ZnIn2GeP4 [I-42m]
functional: HISS
computed band gap by HISS: 2.06 eV
computed excess of the least direct gap over the band gap by HISS: 0.08 eV

Ca16BiSi7O31F [Cm]
functional: PBE0
formation energy: -3.09 eV/atom

Zr2Fe3Ni [Pmma]
functional: r²SCAN
remark: the magnetic order is undecided
magnetic moment: 0.96 μB/atom

Mg2HgS3 [Cmc2_1]
functional: HSE
computed band gap: 3.02 eV

HfTi2ZnGa6Al2 [P4/mmm]
functional: r²SCAN
formation energy: -0.38 eV/atom

Mn7Co [Im-3m]
functional: r²SCAN
density: 6.58 g/cm³
energy above competing phases: 66 meV/atom
cohesive energy: 3.43 eV/atom
states at Fermi level: 0.84 per eV per atom

ε-Fe3Ge
functional: r²SCAN
shear modulus: 57 GPa
Young's modulus: 151 GPa

disodium trisilicate [C2/c]
functional: r²SCAN
shear modulus: 74 GPa
Young's modulus: 182 GPa

Pt4Ga2AlGe [Pmn21]
functional: OFR2
magnetic moment: 0.00 μB/atom

Sc5ZrN4(0001) surface [P6_3/mmc]
functional: r2SCAN+rVV10
surface energy: 1.97 J/m2

β1-NdMg3
functional: r²SCAN
density: 3.55 g/cm³
energy above competing phases: -35 meV/atom
states at Fermi level: 0.45 per eV per atom

NiGaSb [F-43m], (210) surface, no spin
functional: r²SCAN
work function: 4.55 eV

strontium monogermanide [P2_12_12_1]
functional: r²SCAN
computed band gap: 0.48 eV

BeAlPSe [P3m1]
functional: HSE
computed band gap: 2.71 eV

Sr3Lu2Si3O12 [Ia-3d], site: Sr
functional: PBEsol, at the ground state's structure
estimated depth of Ce³⁺'s 5d level below the conduction band: 0.83 eV

Sc2ZrRu2Ag2 [I4/mmm]
functional: r²SCAN
density: 8.09 g/cm³
energy above competing phases: 9 meV/atom
cohesive energy: 5.11 eV/atom
states at Fermi level: 0.32 per eV per atom

Ba3Lu2O6(101) surface [I4/mmm]
functional: r²SCAN
surface energy: 0.75 J/m2

LiGdMg2Mo6O16 [P3m1]
functional: r2SCAN+U
computed band gap: 1.41 eV

PbCdS2 [R-3m]
functional: the study of doping limits (r2SCAN+rVV10, against HSE06's band edges)
p-type doping limit above the valence-band top: -0.44 eV
n-type doping limit below the conduction-band bottom: 0.38 eV

lutetium disilicate [P4_12_12]
functional: r²SCAN
formation energy: -3.48 eV/atom

La2Zr2O5SeS [Cmcm]
functional: r²SCAN
density: 5.34 g/cm³
energy above competing phases: 12 meV/atom
cohesive energy: 6.91 eV/atom

Hf5Ta2N10 [C2/m], (100) surface
functional: r²SCAN
ionization potential: 4.02 eV

Se5S(1-21) surface [P1]
functional: r2SCAN+rVV10
surface energy: 0.24 J/m2

cubic Laves phase HoAl2
functional: r²SCAN
remark: 4f moments left out
magnetic moment: 0.00 μB/atom
experimental value: saturation moment per atom 3.06 μB (single crystal, 4.2 K, magnetization)